First-principles data

formula & space group & case & method & V/N [Å³/atom] & experiment \\
\hline
tetragonal La$_{3}$Th & P4/mmm & - & r2SCAN+rVV10 & 34.5 & - \\
cubic Mn$_{2}$VGa & Fm-3m & - & r2SCAN & 13.8 & volume = 14.15 Å³/atom (diffraction) \\
orthorhombic BaAg$_{2}$SiSe$_{4}$ & I222 & - & r2SCAN+rVV10 & 25.8 & - \\
Si5O(PO4)6 & R-3 & - & r2SCAN & 12.0 & - \\
K3Tl3As2 & Cmmm & - & r2SCAN & 35.4 & - \\
SmOI & P4/nmm & - & r2SCAN+rVV10 & 24.6 & - \\
BaSrTh2N4 & P63/mmc & - & r2SCAN+rVV10 & 18.8 & - \\
hexagonal NbSbS$_{2}$ & P-6m2 & - & LDA & 20.0 & - \\
Cs3NaTe2 & Cmcm & - & PBEsol & 48.1 & - \\
monoclinic Ti$_{3}$Se$_{4}$ & C2/m & - & r2SCAN & 20.2 & - \\
NaSbP2S6 & P21 & - & r2SCAN+rVV10 & 22.6 & - \\
orthorhombic Yb$_{3}$SiO & Pnma & - & r2SCAN+rVV10 & 19.7 & volume = 21.21 Å³/atom (diffraction) \\
tetragonal Na$_{2}$PdCl$_{4}$ & I4/m & without spin polarization & r2SCAN & 24.5 & Na2PdCl4 (P4/ncc): volume = 24.56 Å³/atom (diffraction) \\
hexagonal CdTe & P6$_{4}$22 & - & r2SCAN+rVV10 & 30.8 & CdTe (F-43m): volume = 34.01 Å³/atom (diffraction) \\
rhombohedral Ba$_{3}$Hg$_{4}$Te & R-3m & - & r2SCAN & 35.7 & - \\
Li3AgH & P4/mmm & - & r2SCAN & 13.3 & - \\